According to DFT (PBEsol), Zn2CdO3 (space group Immm) has a mean atomic volume of 10.8 A^3/atom.
At the DFT-LDA level, GaAl<sub>2</sub>P<sub>3</sub> (space group No. 71) (in the unit cell of GaAl<sub>2</sub>As<sub>3</sub>) shows an average DOS within approximately ±0.2 eV of the Fermi level of 0.508 states/eV per atom.
In the lab, NaTaO3 (orthorhombic, Pnma) shows a band gap of 4.1 eV (direct). At the HLE17 level, NaTaO3 (space group R-3) shows a calculated band gap E<sub>g</sub> of 4.76 eV.
At the EAM (force field) level, FeCoPt<sub>2</sub>Ni<sub>4</sub> (space group No. 21) shows a G<sub>Hill</sub> of 60.43 GPa, a Young's modulus (Voigt–Reuss–Hill average) of 164.4 GPa, a highest Γ-point phonon frequency of the simulation cell of 282.4 1/cm, a formation energy referenced to the I-4m2 phases of CoPtNi<sub>2</sub> and FePtNi<sub>2</sub> of -3.370 meV per atom, a polycrystalline Poisson's ratio ν (Hill average) of 0.360 and a speed of sound (longitudinal, polycrystalline) of 4.572 km s⁻¹.
According to DFT-LDA, MgFePt<sub>2</sub> (space group No. 123) has an average DOS within approximately ±0.2 eV of the Fermi level of 0.533 states/eV per atom, a Fermi velocity averaged over the Fermi surface of 4.895 10⁵ m/s, a spin polarization P close to the Fermi level of -43.10 % and a highest spin moment of any atom of 2.952 μ_B.
At the r2SCAN meta-GGA level, BaSrCa<sub>2</sub>As<sub>2</sub>O (space group No. 107) shows a mean atomic volume of 25.8 A^3/atom.
According to PET-OMat-S+D3(BJ) (machine-learned potential), AlGa2PAs2 (space group I-4m2) has a highest Γ-point phonon frequency of the simulation cell of 390.7 1/cm.
According to r2SCAN meta-GGA, Zn<sub>3</sub>CdSe<sub>4</sub> (space group No. 38) has a mean atomic volume of 25.4 A^3/atom.
According to RS-DDH, BaLa<sub>2</sub>SnO<sub>6</sub> (space group No. 146) (uniaxial strain ∥ [0001]: +1.5%) has a calculated band gap E<sub>g</sub> of 5.47 eV.
At the r2SCAN meta-GGA level, NaGaVO<sub>4</sub> (space group No. 82) shows a magnetization M of 0.14 μB per atom.
According to HSE06 hybrid DFT, Ta<sub>3</sub>Pt<sub>2</sub> (space group No. 69) has a calculated band gap E<sub>g</sub> of 0.00 eV.
According to DFT (PBEsol), Pt<sub>2</sub>CuIn (space group No. 123) has a calculated band gap E<sub>g</sub> of 0.00 eV.
In experiments on Zn2SiO4 (R-3), the volume is 12.46 Å³/atom (diffraction). At the DFT (PBEsol) level, zinc silicate (space group No. 121) shows a mean atomic volume of 12.3 A^3/atom.
Experimentally, RuPSe (P21/c) has a density of 7.14 g/cm³ (arsenopyrite type, 298 K, X-ray density). According to r2SCAN meta-GGA, RuPSe (space group No. 14) has an a-axis lattice constant of 5.936 Å, a b lattice parameter of 5.949 Å, a unit-cell parameter c of 6.016 Å, a density of 7.116 g/cm3, a mean nearest-neighbour distance of 2.393 Å and an angle β between the conventional lattice vectors a and c of 112.0 deg.
At the r2SCAN+D3(BJ) level, monochlorosilane (space group No. 36) (external pressure of 4 GPa) shows a lowest optical-branch frequency at the BZ center (negative for an imaginary mode) of 72.20 1/cm.
Experimentally, Ba2BiNbO6 (double perovskite, R-3) has a band gap of 2.8 eV (film, 300 K, UV-vis-NIR absorption). At the revM06 level, Ba2BiNbO6 (space group C2/m) (+0.8% uniaxial strain along [001]) shows a calculated band gap E<sub>g</sub> of 4.92 eV.